Computed values

| compound | symmetry | case | measured | theory | remark | theoretical E$_g$ (direct) [eV] |
|---|---|---|---|---|---|---|
| (110) chalcopyrite AgGaS$_2$ surface | - | 4.1-Å-thick slab | bulk AgGaS2 (chalcopyrite, I-42d): band gap 2.75 eV | rSCAN | - | 2.956 |
| InGaAsSb | #156 | - | - | B3LYP | - | 0.631 |
| Na2S | Fm-3m | (110) surface, 11.3 Å film | - | LDA | - | 2.308 |
| ZrSiN$_2$F$_2$ | - | (010) surface slab, about 7 Å thick, orientation given in the ordered crystal's axes, with chlorine in place of the outermost fluorine | - | HSE06@PBE | - | 4.265 |
| beta-GaSe | P63/mmc | - | smallest direct gap 1.97 eV (powder, diffuse reflectance) | HSE06+D3(BJ) | - | 1.718 |
| B2NP | R3m | (11-20) surface, 7.2 Å film | - | LDA | - | 0.801 |
| (11$\bar{2}$0) EuGe2-type SrGe$_2$ surface | - | 4.1-Å-thick slab | - | r2SCAN | doubtful: the gap is so narrow that the bands may be crossed or inverted | 0.524 |
| (100) antiferrodistortive SrTiO$_3$ surface | - | 11.0-Å-thick slab | bulk SrTiO3 (perovskite, I4/mcm): band gap 3.26 eV (single crystal, 3 K, optical absorption) | LDA | - | 2.520 |
| α-cristobalite SiO2 | P41212 | - | SiO2 (P42/mnm): optical gap 8.75 eV (single crystal, 290 K, optical absorption threshold) | LDA | - | 5.505 |
| AlB$_3$N$_2$P$_2$ | #8 | - | - | PBEsol+D3 | - | 1.816 |
| tetragonal zircon BiVO4 | I41/amd | (110) surface, 10.3 Å film | - | HSE06 | - | 3.793 |
| BiSbS$_3$ | #8 | free-standing 2D crystal, 2 monolayers | - | GLLB-SC | - | 1.804 |